Calculations on cubic MgCr₂Se₄ (space group Fd3̄m) with r2SCAN yield a calculated band gap E_g of 1.19 eV.
Calculations on cubic SrPb₃S₄ (space group Pm3̄m) with r²SCAN+rVV10 yield a calculated density of 6.57 g cm⁻³, a signed distance to the hull of all other phases (positive above) of -3 meV/atom and a cohesive energy E_c of 4.08 eV atom⁻¹.
With r2SCAN, we obtain for a (2 3 0) slab of orthorhombic Na₂CdSnS₄ (space group Pmn2₁) a surface energy per unit area of 0.26 J m⁻².
With HSE06, we obtain for monoclinic NaSbS₂ (space group C2/m) a calculated minimum direct band gap of 0.87 eV and a calculated E_gap with SO coupling of 0.85 eV. When NaSbS2 (alloy, Fm-3m) is measured, the smallest direct gap is 2.0 eV (film, optical absorption). When NaSbS2 (monoclinic, C2/c) is measured, the band gap is 1.73 eV (powder, 300 K, UV-Vis diffuse reflectance).
Calculations on monoclinic Y₂NiGa (space group P2₁/m) (compare: elements) with RPBE yield a RPBE equilibrium volume of 22.79 Å³/atom and a RPBE formation energy of -0.513 eV atom⁻¹.
With r²SCAN+rVV10, we obtain for monoclinic C₆H₄N₂S₄ (space group P2₁/c) a magnetic moment of 0.00 μ_B/atom.
Calculations on chalcopyrite ZnGeP₂ with HSE06+D3 yield a cell volume per atom of 19.4 Å³/atom. Measurements on it find a volume of 20.05 Å³/atom (diffraction).
Calculations on orthorhombic PbMgCdO₄ (space group Imma) with HSE06 yield a calculated band gap E_g of 2.07 eV.